Computed values

compound  space group  system  functional  remark  result  expt.
Ni5Pd  R32, #155  -  DFT (PBEsol)  -  electronic DOS in a window of about ±0.2 eV centered on the Fermi energy 1.950 states/eV per atom; degree of spin polarisation around E_F -83.45 %; Voigt–Reuss–Hill shear modulus 76.33 GPa; VRH-averaged elastic modulus E 205.2 GPa; elastic constant C11 341.3 GPa; elastic constant C12 172.7 GPa  -
Ir4Cu3  R3, #146  P = 20 GPa  SCAN+rVV10  -  electronic DOS in a window of about ±0.2 eV centered on the Fermi energy 0.827 states/eV per atom  -
La2YCd  P4/mmm, #123  -  WC  doubtful  electronic DOS in a window of about ±0.2 eV centered on the Fermi energy 1.414 states/eV per atom  -
YbMn2Sb2  P-3m1, #164  -  HSE06 hybrid DFT  not the ground state  electronic DOS in a window of about ±0.2 eV centered on the Fermi energy 0.059 states/eV per atom; degree of spin polarisation around E_F -35.36 %; largest single-site spin moment (m_max) 4.566 Bohr magnetons  ordered moment 3.6 μB (for Mn, give or take 0.1, by neutron diffraction)
ordered Sn0.4Ge0.2Si0.4  R-3m, #166  (0001) in-plane biaxial strain of +1.6%  DFT (PBEsol)  -  electronic DOS in a window of about ±0.2 eV centered on the Fermi energy 0.131 states/eV per atom; strain-induced change in total energy 4.972 meV per atom; mean in-plane stress (negative in compression) 1.847 GPa  -
RuPt3Ni2  P3m1, #156  -  vdW-DF-cx  -  electronic DOS in a window of about ±0.2 eV centered on the Fermi energy 1.738 states/eV per atom; degree of spin polarisation around E_F -41.70 %; largest single-site spin moment (m_max) 0.770 Bohr magnetons  -
TiAlO3  R-3, #148  -  r2SCAN meta-GGA  -  electronic DOS in a window of about ±0.2 eV centered on the Fermi energy 0.389 states/eV per atom; degree of spin polarisation around E_F 100 %; largest single-site spin moment (m_max) 0.730 Bohr magnetons  -
SnSi8C  R3m, #160  -  HSE06 hybrid DFT  -  electronic DOS in a window of about ±0.2 eV centered on the Fermi energy 0.079 states/eV per atom  -
V3PtN  Pm-3m, #221  -  vdW-DF3-opt2  -  electronic DOS in a window of about ±0.2 eV centered on the Fermi energy 0.911 states/eV per atom  -
Fe2C  I4/mcm  -  WC  -  electronic DOS in a window of about ±0.2 eV centered on the Fermi energy 0.867 states/eV per atom; degree of spin polarisation around E_F -37.70 %; largest single-site spin moment (m_max) 1.794 Bohr magnetons  -
Nb6IrSn  Pm-3, #200  -  OFR2  -  electronic DOS in a window of about ±0.2 eV centered on the Fermi energy 1.124 states/eV per atom  -
YLaAl4  F-43m  -  DFT (PBEsol)  -  electronic DOS in a window of about ±0.2 eV centered on the Fermi energy 0.705 states/eV per atom  -
Al3W2Mo  P2/m  -  HSE06 hybrid DFT  -  electronic DOS in a window of about ±0.2 eV centered on the Fermi energy 0.447 states/eV per atom  -
Zr4ZnInN2  P-6m2, #187  -  r2SCAN meta-GGA  -  electronic DOS in a window of about ±0.2 eV centered on the Fermi energy 0.343 states/eV per atom  -
FeCuS  P4/nmm  -  r2SCAN meta-GGA  -  electronic DOS in a window of about ±0.2 eV centered on the Fermi energy 0.409 states/eV per atom; Voigt–Reuss–Hill shear modulus 30.38 GPa; VRH-averaged elastic modulus E 79.16 GPa; elastic constant C11 222.4 GPa; elastic constant C12 35.19 GPa; elastic constant C13 31.16 GPa  -
TiPt2Se5Te  Cm, #8  P = 3 GPa  BEEF-vdW  -  electronic DOS in a window of about ±0.2 eV centered on the Fermi energy 0.207 states/eV per atom  -
Ti3Ag  P4/mmm, #123  -  DFT-LDA  -  electronic DOS in a window of about ±0.2 eV centered on the Fermi energy 1.071 states/eV per atom; mean Fermi velocity ⟨v_F⟩ 1.947 10⁵ m/s  -
ZrPdIn2  P4/mmm, #123  -  r2SCAN+SOC  -  electronic DOS in a window of about ±0.2 eV centered on the Fermi energy 0.384 states/eV per atom; mean Fermi velocity ⟨v_F⟩ 6.399 10⁵ m/s  -
Ti2ZnSb3  P-4m2, #115  -  DFT (PBEsol)  -  electronic DOS in a window of about ±0.2 eV centered on the Fermi energy 0.637 states/eV per atom; Voigt–Reuss–Hill shear modulus 63.98 GPa; VRH-averaged elastic modulus E 158.3 GPa; elastic constant C11 171.6 GPa; elastic constant C12 73.05 GPa; elastic constant C13 57.82 GPa  -
CoNiB2  Amm2, #38  -  HSE06 hybrid DFT  -  electronic DOS in a window of about ±0.2 eV centered on the Fermi energy 0.320 states/eV per atom; mean Fermi velocity ⟨v_F⟩ 5.143 10⁵ m/s; Voigt–Reuss–Hill shear modulus 151.5 GPa; VRH-averaged elastic modulus E 390.7 GPa; Poisson's ratio (Hill) 0.289; longitudinal wave speed c_L in a polycrystal 8.223 km/s  -
LaPd4Al3  R-3m  -  DFT-LDA  -  electronic DOS in a window of about ±0.2 eV centered on the Fermi energy 0.514 states/eV per atom  -
CaPtNiSi2  I-4m2  -  optB88-vdW+SOC  -  electronic DOS in a window of about ±0.2 eV centered on the Fermi energy 0.570 states/eV per atom  -
ordered Zr0.5Ti0.5CoCuIn  P-4m2, #115  (110) in-plane biaxial strain of +0.8%  HSE12s+SOC  -  electronic DOS in a window of about ±0.2 eV centered on the Fermi energy 0.407 states/eV per atom; strain-induced change in total energy 1.008 meV per atom; mean in-plane stress (negative in compression) 1.287 GPa  -
WTiPd4  P4/mmm, #123  -  DFT (PBEsol)  -  electronic DOS in a window of about ±0.2 eV centered on the Fermi energy 0.828 states/eV per atom; Voigt–Reuss–Hill shear modulus 82.19 GPa; VRH-averaged elastic modulus E 218.1 GPa; elastic constant C11 338.7 GPa; elastic constant C12 119.6 GPa; elastic constant C13 167.2 GPa  -